| compound | symmetry | case | theory | remark | result | lab value |
|---|---|---|---|---|---|---|
| GeSc2SeS3 | Imm2, no. 44 | - | PET-OMAD-S (machine-learned potential) | - | volume 21 Å³/atom | - |
| MnP (100) surface | Pnma, no. 62 | 5.2 Å film | LDA | doubtful | calculated band gap 0.0 eV | bulk MnP (Pnma): band gap = 0 eV (a metal, no gap) |
| ordered Ga0.5Al1.5O3 | Pm, no. 6 | neutral interstitial H, 30-atom cell, from the pure elements | WC | doubtful: it includes the strain energy of another functional's geometry | formation energy 2.6 eV | - |
| Ru9Rh | P-6m2, no. 187 | Pd on the Ru site (site 4 of 5), 11.1% Pd | PBEsol | - | density of states within about 0.4 eV of the Fermi level 0.918 states/eV per atom | - |